DFT results

formula; symmetry; case; theory; remark; result; experimental value
AlGaInN3; P3m1; -; PET-OMat-S (machine-learned potential); -; heat of formation -0.55 eV atom⁻¹; -
GaGeScSe4; I-4m2; -; DFT (PBE); -; DOS within ~0.2 eV of EF 0.290 states/eV per atom; -
ordered Zr0.5Ti0.5S2; P-4m2; -; hybrid DFT (HSE06); -; calculated lowest direct band-gap energy E_dir 1.110 eV; -
Ba3O9W2; R-3c; -; DFT (PBE); doubtful: it includes the strain energy of another functional's geometry; heat of formation -2.60 eV atom⁻¹; -
Sr2SnNbO6; P4/mmm; -; rSCAN; -; V/N 13.5 Å³/atom; -
LiNbO3-type FeO3Ti; -; -; DFT-LDA; not the ground state; heat of formation -2.51 eV atom⁻¹; FeO3Ti (ilmenite, R-3): formation enthalpy = -2.5537 eV/atom (298.15 K)
AgCuSn2; P-3m1; -; DFT (r2SCAN); -; "DOS within ~0.2 eV of EF 0.344 states/eV per atom; average band velocity magnitude at EF 10.58 10⁵ m/s"; -
CdSSeZn; Pm; +2% uniaxial strain along [010], other dimensions held; GLLB-SC; -; orientationally averaged effective hole mass (harmonic average) 0.328 m_e; -
BiCs2O4V; C2; -; DFT (PBE); -; V/N 25.5 Å³/atom; -
AsClCu2; P3m1; +1% biaxial strain in the (0001) plane; DFT (PBEsol); -; V/N 16.8 Å³/atom; -
Bi2RuFeO6; Pmm2; -; DFT (r2SCAN); doubtful: it includes the strain energy of another functional's geometry; heat of formation -1.18 eV atom⁻¹; -
La2O6RuTi; P4/mmm; -; hybrid DFT (HSE06); -; calculated Eg 0.00 eV; -
Al3CoIr2; C2/m; -; DFT (PBEsol); -; "shortest Al–neighbor distance in the first coordination shell 2.482 angstrom; longest Al–neighbour distance in the first coordination sphere 3.077 angstrom"; -
Fe3InO6; R3; +3% biaxial strain in the (0001) plane; DFT (PBEsol); -; magnetic moment 0.50 Bohr magnetons per atom; -
Li2NbO6Ta; R-3; +1.2% biaxial strain in the (0001) plane; DFT (PBEsol); -; V/N 10.7 Å³/atom; -
CuAu-ordered In0.5Ga0.5Sb; -; -0.5% biaxial strain in the (001) plane; CHGNet 0.3.0 (machine-learned potential); -; lowest zone-centre optic mode frequency (negative when imaginary) 38.28 cm-1; -
ordered ZnS0.5Se0.5; P-4m2; +0.75% biaxial strain in the (001) plane; DFT (PBEsol); -; "strain energy Es 0.413 meV atom⁻¹; average in-plane stress (tensile positive) 0.569 GPa"; -
Mg2O3Zn; P-3m1; -2.4% biaxial strain in the (0001) plane; DFT (r2SCAN); -; strain component in the direction normal to (0001) 1.184 %; -
Pb2CoVO6; Pmm2; -; DFT (PBEsol); -; magnetic moment 0.40 Bohr magnetons per atom; -
GeTi; F-43m; -; rev-vdW-DF2; without LO-TO splitting; highest-frequency Γ mode without LO–TO splitting 247 cm-1; -
B2 MgSc; -; started as Pmma; DFT (PBEsol); -; "theoretical density 2.541 g/cm3; mean nearest-neighbour distance 3.086 angstrom; unit cell dimension a 3.564 angstrom; shortest Sc nearest-neighbor distance 3.086 angstrom"; a = 3.597 Å (experiment quoted from Pearson's Handbook)
Ba2O6SnTi; Fm-3m; +1.5% biaxial strain in the (110) plane; PET-OMAD-S (machine-learned potential); -; "strain energy Es 5.910 meV atom⁻¹; average in-plane stress (tensile positive) 4.614 GPa"; -
As4CMoW4; P3m1; -2.25% biaxial strain in the (11-20) plane; DFT (PBEsol); -; V/N 14.3 Å³/atom; -
ordered Ga0.75In0.25N; Amm2; -; MACE-MPA-0 (machine-learned potential); -; heat of formation -0.33 eV atom⁻¹; -
BiLuOS2; P4/nmm; on the lattice of LaOBiS2; PBE+D3(BJ); -; calculated lowest direct band-gap energy E_dir 0.884 eV; -
BiFe2O6P; R3m; no spin; DFT-LDA; doubtful: it includes the strain energy of another functional's geometry; energy relative to the ferromagnetically initialized state 112.5 meV per Fe atom; -
cinnabar-type mercuric telluride; -; +1% biaxial strain in the (0001) plane; DFT (r2SCAN); -; "strain energy Es 0.442 meV atom⁻¹; average in-plane stress (tensile positive) 0.209 GPa"; -
bismuth orthoniobate; Cmmm; -; GW (G0W0@PBE); -; calculated Eg 2.06 eV; BiNbO4 (phase not stated): band gap = 3.5 eV
In4N5Y; I4/m; -; HSE06@PBE; -; calculated Eg 1.28 eV; -
AlB3P4; P-43m; -; GFN1-xTB (tight binding); -; orientationally averaged effective hole mass (harmonic average) 0.161 m_e; -
Ga2ScAlN4; R3m; -; DFT (PBEsol); -; electron effective mass 0.38 m_e; -
L11 CoPt; -; -; DFT (PBE); -; "DOS within ~0.2 eV of EF 1.019 states/eV per atom; average band velocity magnitude at EF 4.052 10⁵ m/s; DOS spin polarization near EF -64.65 %; maximum spin magnetic moment on a single atom 1.943 μ_B"; CoPt (P4/mmm): ordered moment = 1.7 μB (for Co, on a powder)